* K1 Nb1 Te2 in P63/mmc: r2SCAN (remark: without LO-TO splitting) maximum zone-center phonon frequency (no LO-TO splitting) 255 1/cm
* Cd4 Se7 Zn3 in R3m: PET-OMat-S (machine-learned potential) (remark: without LO-TO splitting) maximum zone-center phonon frequency (no LO-TO splitting) 218 1/cm
* N1 O1 Ta1 in I41md: r2SCAN (remark: without LO-TO splitting) maximum zone-center phonon frequency (no LO-TO splitting) 797 1/cm [lab value: N1 O1 Ta1 (P21/c): highest zone-centre phonon = 835 cm⁻¹ (powder, Raman at ambient conditions)]
* C1 Si3 in P-3m1: r2SCAN (remark: without LO-TO splitting) maximum zone-center phonon frequency (no LO-TO splitting) 737 1/cm